First-principles data

CaF2-type NiSi2 by DFT (PBE) => DOS within ~0.2 eV of EF 0.298 states/eV per atom, mean carrier speed at the Fermi energy 6.909 10⁵ m/s
GeSi3O8 (space group C2) by DFT (PBEsol) => atomic volume 14.8 Å³ per atom
ordered Sn0.25Si0.75 (space group #115) by DFT-LDA (remark: doubtful: the gap is so narrow that the bands may be crossed or inverted) => calculated Eg 0.07 eV
AlAsGaSb (space group #156), +0.5% uniaxial deformation along [1-100] by DFT (PBE) => atomic volume 26.8 Å³ per atom
FeGaO3 (space group R32) by r2SCAN meta-GGA => magnetic moment per atom 0.00 Bohr magnetons per atom [measured: FeGaO3 (orthorhombic Pc2_1n, Pna21): saturation moment per atom = 0.09 μB (ceramic, 5 K, vibrating sample magnetometry)]
ordered Ge0.25Si0.75 (space group #10), -0.5% uniaxial deformation along [100] by DFT (PBE) => minimum optical phonon frequency ω_min at the Γ point (imaginary modes negative) 75.88 1/cm
H3O9P3Sc2 (space group #176), +3.6% biaxial strain parallel to (0001), zero out-of-plane strain by HSE03 => calculated Eg 6.24 eV
TiP-type CMo by DFT (PBEsol) => atomic volume 10.2 Å³ per atom